YTaN2O (space group Pmc21), (110) surface, 6.3 Å film by r2SCAN+D3(BJ) => calculated band gap Eg 2.5 eV [experiment: bulk YTaN2O (alloy, Pnma): band gap = 2.1 eV (diffuse reflectance)]